Computed values

- S2 Sb1 Te1 in P1, on the lattice of AsTeS2: rVV10 min. optical phonon freq. at Γ (imag. as negative) 41.98 cm-1
- Mo3 Nb1 in Immm: r²SCAN D_calc 9.788 g/cm³, mean nearest-neighbour distance 2.742 Å, cell length a 3.182 Å, lattice parameter b 4.502 Å, length of lattice vector c 9.017 Å, ⟨d⟩ from the Nb site to its 14 NNs 2.942 Å
- C1 Ge3 Si3 Sn1 in R3m: MACE-MPA-0 (machine-learned potential) elastic stiffness constant C44 29.85 GPa, Poisson's ratio νH in the Hill approximation 0.305, theoretical Vickers hardness (Hv, empirical model) 5.337 GPa, polycrystalline P-wave velocity 5.340 km s⁻¹, transverse sound velocity vt of the polycrystalline aggregate 2.831 km s⁻¹, ΘD (elastic) 344.9 K
- C1 N2 Zr3 in P-3m1, on the lattice of Ti3CN2: PBEsol DOS within ~0.2 eV of EF 0.251 states/eV per atom, orientationally averaged unscreened plasma frequency 8.320 eV, Drude ħω_p (ab-plane component) 8.260 eV, Drude ħω_p (c-axis component) 8.439 eV, orientation-averaged ρλ product 7.387 10⁻¹⁶ Ω m², ρ0λ within the basal plane 7.496 10⁻¹⁶ Ω m²
- Mg2CaBN3 in P63/mmc, -0.5% biaxial strain in the (0001) plane: LAK volume 14.5 Å^3/atom
- Al3 Ga2 Ir1 Sc3 in P-62m: PET-OMat-S (machine-learned potential) elastic stiffness constant C44 87.58 GPa, Poisson's ratio νH in the Hill approximation 0.222, polycrystalline P-wave velocity 5.768 km s⁻¹, transverse sound velocity vt of the polycrystalline aggregate 3.449 km s⁻¹, ΘD (elastic) 434.9 K
- In2AlGaS4 in C2: PBEsol cell length a 9.804 Å, lattice parameter b 8.009 Å, length of lattice vector c 5.925 Å, D_calc 4.056 g/cm³, mean nearest-neighbour distance 2.441 Å, ∠(a, c) of the conventional cell 126.9 deg
- Na2RbPS4 in I-42m: LDA calculated electronic band gap 2.42 eV
- InAlB2N4 in Pm: MS-PBEl harmonic mean of the directional hole effective masses 0.669 m₀
- Cu1 Mo3 in Immm: MACE-MPA-0 (machine-learned potential) min. optical phonon freq. at Γ (imag. as negative) 99.27 cm-1
- Ag1 Ga1 Hf1 Pd1 in F-43m: vdW-DF2 E_form -0.25 eV/atom
- Al1 Ba2 O6 Ta1 in Fm-3m, at 4 GPa: LDA (remark: without LO-TO splitting) highest optical phonon frequency at Γ 821 cm-1
- CrF3 in R-3c: LAK magnetic moment 0.75 μB/atom
- Mn3Pt in P63/mmc, on the lattice of Mn3Pb: PBEsol magnetic moment 2.75 μB/atom
- Ag1 Br4 Cs1 Cu1 Li1 in C2: PBEsol+SOC (remark: doubtful: it includes the strain energy of another functional's geometry) ΔH_mix relative to CsLiCu2Br4 (I222) and CsLiAg2Br4 (I222) 0.921 meV atom⁻¹
- hexagonal NbSi2: r²SCAN volume 14.6 Å^3/atom; vs observed: volume = 14.60 Å³/atom (diffraction)
- Cu2In3 in P-3m1: PET-OMAD-S (machine-learned potential) (remark: without LO-TO splitting) highest optical phonon frequency at Γ 166 cm-1
- ordered Mg0.5Cd0.5S0.5Se0.5 in P3m1, at 1 GPa: M06-SX calculated electronic band gap 2.37 eV
- Ag1 Au1 Pt2 in P2/m: SevenNet-0 (machine-learned potential) B0 173 GPa
- SiO2 in C2, -1.6% biaxial strain in the (010) plane: r²SCAN volume 14.6 Å^3/atom; vs observed: unstrained SiO2 (P3221): volume = 12.55 Å³/atom (diffraction)
- Al3 B1 Sb4 in R3m: HSE06 volume 26.5 Å^3/atom
- cristobalite-type PNO in I212121: HSE06 calculated electronic band gap 6.87 eV
- Sr2AuP in R3m: LDA calculated smallest valence-to-conduction band gap at the same k-point 0.466 eV
- Hg1 Mg1 Y1 Zn2 in I-4m2: MACE-MPA-0 (machine-learned potential) (remark: without LO-TO splitting) highest optical phonon frequency at Γ 233 cm-1
- Na2 Si1 Te4 Zn1 in I-4: PET-OMat-S (machine-learned potential) volume 34.1 Å^3/atom
- wolframite-type ScNbO4: GW (G0W0 from r²SCAN) calculated electronic band gap 5.27 eV; vs observed: band gap = 4.8 eV (monoclinic wolframite-type, powder, UV-vis diffuse reflectance)
- Cd2Mg2SeTe3 in P3m1, +1.5% shear strain between [1-100] and [11-20]: r²SCAN min. optical phonon freq. at Γ (imag. as negative) 24.76 cm-1, mean electronic dielectric constant ε∞ 5.861, long-wavelength refractive index n∞ averaged over polarisation directions 2.421
- Ag1 Al1 Zr6 in P4/mmm: EAM (force field) elastic stiffness constant C44 44.18 GPa, Poisson's ratio νH in the Hill approximation 0.371, polycrystalline P-wave velocity 4.440 km s⁻¹, transverse sound velocity vt of the polycrystalline aggregate 2.011 km s⁻¹, ΘD (elastic) 240.4 K
- Ag1 Al3 Ti1 in P3m1, on the lattice of TiCuAl3: PBEsol c-axis resistivity scaling figure of merit (ρ0λ) 7.518 10⁻¹⁶ Ω m²
- Cl2 H5 N1 in Imm2: LDA harmonic mean of the directional hole effective masses 1.924 m₀, G_VRH 6.81 GPa, Young's modulus (Voigt–Reuss–Hill average) 18.57 GPa, Poisson's ratio νH in the Hill approximation 0.362
- C1 Ti1 in P-6m2: SCAN volume 10.7 Å^3/atom; vs observed: C1 Ti1 (Fm-3m): volume = 10.13 Å³/atom (diffraction)
- Al1 As2 B1 in R3m, -1% uniaxial strain along [1-100]: CHGNet 0.3.0 (machine-learned potential) (remark: without LO-TO splitting) highest optical phonon frequency at Γ 476 cm-1